Calculated properties

In2GaAl4P7 (space group Imm2) by DFT (PBEsol) => calculated largest eigenvalue gap in the neighborhood of the Fermi level 1.219 eV, calculated energy of the lowest unoccupied state relative to the highest occupied state 1.219 eV
hexagonal LiO (space group P63/mmc), Na substituting for Li (site 1 of 2), 1 in 36 by HSE06 hybrid DFT => calculated largest eigenvalue gap in the neighborhood of the Fermi level 4.637 eV, calculated energy of the lowest unoccupied state relative to the highest occupied state 4.637 eV [experimental value: undoped LiO (P63/mmc): optical gap 3.0 eV (powder, 295 K, UV/Vis diffuse reflectance)]
HgZnSe2 (space group Pmn21), neutral missing Se atom (next to 1 Hg and 3 Zn), 32 atoms/cell by r2SCAN+rVV10+SOC => calculated largest eigenvalue gap in the neighborhood of the Fermi level 0.810 eV, calculated energy of the lowest unoccupied state relative to the highest occupied state 0.810 eV
SrTlSCl (space group R3m), neutral missing Sr atom, 28 atoms/cell by HSE06 hybrid DFT => calculated largest eigenvalue gap in the neighborhood of the Fermi level 1.766 eV, calculated energy of the lowest unoccupied state relative to the highest occupied state 1.580 eV
BeZnS2 (space group I-42d), neutral missing Be atom, 32 atoms/cell by DD-r2SCANH => calculated largest eigenvalue gap in the neighborhood of the Fermi level 3.736 eV, calculated energy of the lowest unoccupied state relative to the highest occupied state 0.000 eV
SrNiH6 (space group R-3m), neutral missing Sr atom, 32 atoms/cell by r2SCAN meta-GGA => calculated largest eigenvalue gap in the neighborhood of the Fermi level 1.393 eV, calculated energy of the lowest unoccupied state relative to the highest occupied state 0.000 eV
MgCu2SiS4 (space group Pmn21) by PBEsol+D3(BJ) => calculated largest eigenvalue gap in the neighborhood of the Fermi level 1.713 eV, calculated energy of the lowest unoccupied state relative to the highest occupied state 1.713 eV [experimental value: band gap 3.2 eV (orthorhombic)]
InGa5P6 (space group Pm), neutral Li interstitial, 24-atom cell by r2SCAN meta-GGA => calculated largest eigenvalue gap in the neighborhood of the Fermi level 1.703 eV, calculated energy of the lowest unoccupied state relative to the highest occupied state 0.000 eV
Zn2SiO4 (zinc silicate) (space group I-42d), In replacing Zn, 1 in every 12 substituted by DFT (PBEsol) => calculated largest eigenvalue gap in the neighborhood of the Fermi level 2.289 eV, calculated energy of the lowest unoccupied state relative to the highest occupied state 0.000 eV [experimental value: undoped Zn2SiO4 (willemite, R-3): band gap 5.4 eV]
α-cristobalite beryllium fluoride (space group P41212) by r2SCAN+D3(BJ) => calculated largest eigenvalue gap in the neighborhood of the Fermi level 8.921 eV, calculated energy of the lowest unoccupied state relative to the highest occupied state 8.921 eV
In2GaAl3P6 (space group P3m1), Si replacing In (site 1 of 2), 1 in every 6 substituted by HSE06 hybrid DFT => calculated largest eigenvalue gap in the neighborhood of the Fermi level 1.785 eV, calculated energy of the lowest unoccupied state relative to the highest occupied state 0.000 eV
CsNiBr3 (cesium nickel bromide) (space group P63/mmc) by HSE06 hybrid DFT => calculated largest eigenvalue gap in the neighborhood of the Fermi level 3.373 eV, calculated energy of the lowest unoccupied state relative to the highest occupied state 3.373 eV, maximum site-projected spin moment 1.611 Bohr magnetons
MgCdZn2S4 (space group I-42m), Hg replacing Zn, 1 in every 8 substituted by PBEsol+D3 => calculated largest eigenvalue gap in the neighborhood of the Fermi level 1.911 eV, calculated energy of the lowest unoccupied state relative to the highest occupied state 1.911 eV
cubic yttria, Sn replacing Y (site 1 of 2), 1 in every 16 substituted by HSE06 hybrid DFT => calculated largest eigenvalue gap in the neighborhood of the Fermi level 3.272 eV, calculated energy of the lowest unoccupied state relative to the highest occupied state 0.758 eV, net spin magnetization integrated over the cell 1 Bohr magnetons, maximum site-projected spin moment 0.251 Bohr magnetons [experimental value: undoped Y2O3 (bixbyite, Ia-3): band gap 5.5 eV]
CdTe (cadmium telluride), Ni replacing Cd, 1 in every 16 substituted by DD-RSH-CAM (remark: doubtful) => calculated largest eigenvalue gap in the neighborhood of the Fermi level 1.354 eV, calculated energy of the lowest unoccupied state relative to the highest occupied state 1.354 eV [experimental value: undoped CdTe (cubic, F-43m): band gap 1.45 eV]
PoO2 (polonium dioxide) (space group Fm-3m), Te replacing Po, 1 in every 16 substituted by HSE06 hybrid DFT => calculated largest eigenvalue gap in the neighborhood of the Fermi level 2.348 eV, calculated energy of the lowest unoccupied state relative to the highest occupied state 2.348 eV
Hf2PtS4Se2 (space group P3m1), neutral missing S atom (site 4 of 4), 36 atoms/cell by HSE06+D3(BJ) (remark: doubtful: a hybrid seldom loses a moment, so this one has probably kept a false state from its start) => calculated largest eigenvalue gap in the neighborhood of the Fermi level 0.691 eV, net spin magnetization integrated over the cell 0.000 Bohr magnetons, maximum site-projected spin moment 0.042 Bohr magnetons
cation-ordered orthorhombic zinc titanium nitride, vanadium replacing Ti, 1 in every 8 substituted by DD-PBE0 => calculated largest eigenvalue gap in the neighborhood of the Fermi level 1.621 eV, calculated energy of the lowest unoccupied state relative to the highest occupied state 1.453 eV, net spin magnetization integrated over the cell 1 Bohr magnetons, maximum site-projected spin moment 0.887 Bohr magnetons
Li2SiO3 (lithium metasilicate) (space group Cmc21) by HSEsol => calculated largest eigenvalue gap in the neighborhood of the Fermi level 6.958 eV, calculated energy of the lowest unoccupied state relative to the highest occupied state 6.958 eV
ilmenite-type zinc metagermanate (space group R-3), Co replacing Zn, 1 in every 8 substituted by HSE06 hybrid DFT => calculated largest eigenvalue gap in the neighborhood of the Fermi level 3.583 eV, calculated energy of the lowest unoccupied state relative to the highest occupied state 3.583 eV, net spin magnetization integrated over the cell 3 Bohr magnetons, maximum site-projected spin moment 2.674 Bohr magnetons
MgMnCo3O8 (space group C2), neutral Mn self-interstitial, 26 atoms/cell by PBEsol0 (remark: doubtful) => calculated largest eigenvalue gap in the neighborhood of the Fermi level 2.031 eV, calculated energy of the lowest unoccupied state relative to the highest occupied state 2.031 eV
RbScIn2Cl6 (space group R3), Zn replacing In (site 2 of 2), 1 in every 6 substituted by DFT-LDA (remark: doubtful: the moment doesn't fit the electron count, so bands are partly filled on this k-mesh) => calculated largest eigenvalue gap in the neighborhood of the Fermi level 1.083 eV, calculated energy of the lowest unoccupied state relative to the highest occupied state 0.000 eV
HfGeO4 (hafnium germanate) (space group I41/a), As replacing Ge, dopant: As, 12.5% by HSE03 => calculated largest eigenvalue gap in the neighborhood of the Fermi level 2.982 eV, calculated energy of the lowest unoccupied state relative to the highest occupied state 1.009 eV, net spin magnetization integrated over the cell 1 Bohr magnetons, maximum site-projected spin moment 0.186 Bohr magnetons
BaYAgSSe2 (space group Cmcm), neutral Y-on-Ag antisite, 36-atom cell by HSE06 hybrid DFT (remark: doubtful: the moment doesn't fit the electron count, so bands are partly filled on this k-mesh) => calculated largest eigenvalue gap in the neighborhood of the Fermi level 2.207 eV, calculated energy of the lowest unoccupied state relative to the highest occupied state 0.000 eV, net spin magnetization integrated over the cell 1.25 Bohr magnetons, maximum site-projected spin moment 0.241 Bohr magnetons
GeSi4C4Sn (space group I-4), neutral Si-on-Sn antisite, 40 atoms/cell by HSE06 hybrid DFT => calculated largest eigenvalue gap in the neighborhood of the Fermi level 1.688 eV, calculated energy of the lowest unoccupied state relative to the highest occupied state 1.688 eV
chalcopyrite zinc germanium phosphide, Bi replacing Ge, 1 in every 16 substituted by vdW-DF-cx => calculated largest eigenvalue gap in the neighborhood of the Fermi level 0.396 eV, calculated energy of the lowest unoccupied state relative to the highest occupied state 0.000 eV [experimental value: undoped ZnGeP2 (chalcopyrite, I-42d): band gap 2.1 eV]
CsSnF3 (cesium tin fluoride) (space group Pnma), neutral missing F atom (site 2 of 3), 40 atoms/cell by PBE0-1/3 (remark: doubtful) => calculated largest eigenvalue gap in the neighborhood of the Fermi level 2.942 eV
In3SeF7, ultrathin sheet by HISS => calculated largest eigenvalue gap in the neighborhood of the Fermi level 4.883 eV, calculated energy of the lowest unoccupied state relative to the highest occupied state 4.883 eV
ScSbSeTe2, ultrathin sheet by HSE06 hybrid DFT => calculated largest eigenvalue gap in the neighborhood of the Fermi level 1.685 eV, calculated energy of the lowest unoccupied state relative to the highest occupied state 1.685 eV
NbOBr2 (niobium oxide dibromide), ultrathin sheet by HISS+SOC => calculated largest eigenvalue gap in the neighborhood of the Fermi level 2.478 eV, calculated energy of the lowest unoccupied state relative to the highest occupied state 2.478 eV
K2TlInO4 (space group P2/m), Ga replacing Tl, 1 in every 6 substituted by DD-r2SCANH => calculated largest eigenvalue gap in the neighborhood of the Fermi level 3.641 eV, calculated energy of the lowest unoccupied state relative to the highest occupied state 3.641 eV
K3Zn2F7 (space group I4/mmm) by DD-PBE0 => calculated largest eigenvalue gap in the neighborhood of the Fermi level 9.724 eV, calculated energy of the lowest unoccupied state relative to the highest occupied state 9.724 eV